DFT results

Task: estimate the rVV10 result for beta-GaSe ((101̄0)-plane biaxial strain: +1%).
Answer: mean atomic volume 26.2 Å³/atom
Experiment gives unstrained GaSe (P63/mmc) a volume of 24.13 Å³/atom (diffraction).

Task: estimate the r2SCAN+D3(BJ)-ATM result for MoKCs₂F₆ in Fm3̄m.
Answer: mean atomic volume 19.2 Å³/atom

Task: estimate the HSE06 result for Rh₄YCa in F4̄3m.
Answer: mean atomic volume 17.4 Å³/atom

Q: What does PBEsol give for CaZnGe in P4/nmm?
A: The mean atomic volume is 20.4 Å³/atom.

Task: estimate the r2SCAN result for SnCuCa in P4/nmm.
Answer: mean atomic volume 23.2 Å³/atom

Task: estimate the SevenNet-l3i5 (machine-learned potential) result for TiAgNaRb₂Se₄ in C222.
Answer: mean atomic volume 33.1 Å³/atom

Task: estimate the PET-MAD-S 1.6 (machine-learned potential) result for scheelite VLuO₄ ((110)-plane biaxial strain: -1%).
Answer: mean atomic volume 11.2 Å³/atom
When unstrained VLuO4 (I41/amd) is measured, the volume is 12.80 Å³/atom (298 K, diffraction).

Q: What does PBEsol give for MoV₄ in R3̄m (at 8 GPa)?
A: The mean atomic volume is 12.9 Å³/atom.

Task: estimate the r2SCAN+rVV10 result for ZnGe₄O₉ in C2.
Answer: mean atomic volume 11.4 Å³/atom

Q: What does PET-MAD-S 1.6 (machine-learned potential) give for Zn₃CuCa₂ in R3̄m?
A: The mean atomic volume is 19.0 Å³/atom.

Q: What does PBEsol give for HgBaAsH in P4/nmm ((001)-plane biaxial strain: -1%)?
A: The mean atomic volume is 21.6 Å³/atom.

Q: What does mBEEF give for ordered Cs₀.₅Na₀.₅H in R3m?
A: The mean atomic volume is 23.2 Å³/atom.

Task: estimate the PET-OMat-S (machine-learned potential) result for In3GaAsP3 in R3m.
Answer: mean atomic volume 25.8 Å³/atom

Q: What does HISS give for Ru₂Mo₃Cr in R3̄m ((112̄0)-plane biaxial strain: +2.4%)?
A: The mean atomic volume is 14.6 Å³/atom.

Q: What does PBEsol give for Cu₂Au₂Ag in C2/m?
A: The mean atomic volume is 14.8 Å³/atom.

Task: estimate the PBEsol result for LiCo6P4 in P-6m2.
Answer: mean atomic volume 10.8 Å³/atom

Q: What does HSE06 give for NaCuAsO4 in I-4?
A: The mean atomic volume is 14.3 Å³/atom.
Measurements on NaCuAsO4 (P21/c) find a volume of 12.06 Å³/atom (293 K, diffraction).

Task: estimate the PET-MAD-S 1.6+D3(BJ) (machine-learned potential) result for wurtsalt ZnZrN2 in P3m1 (at 2.5 GPa).
Answer: mean atomic volume 12.0 Å³/atom

Q: What does WC give for antiperovskite Na₃TeH?
A: The mean atomic volume is 21.1 Å³/atom.

Task: estimate the r2SCAN+SOC result for Nb₃C₂ in P3̄m1.
Answer: mean atomic volume 13.1 Å³/atom

Task: estimate the MS1 result for Nb₂TiC₂ in Immm.
Answer: mean atomic volume 12.9 Å³/atom

Task: estimate the PBEsol result for Cu₂HgS₂Te in P3m1.
Answer: mean atomic volume 21.4 Å³/atom

Q: What does r2SCAN give for KGeO6I in P312?
A: The mean atomic volume is 14.7 Å³/atom.

Task: estimate the PBEsol result for ordered Si₀.₁₂₅Ge₀.₈₇₅ in P4̄m2.
Answer: mean atomic volume 22.4 Å³/atom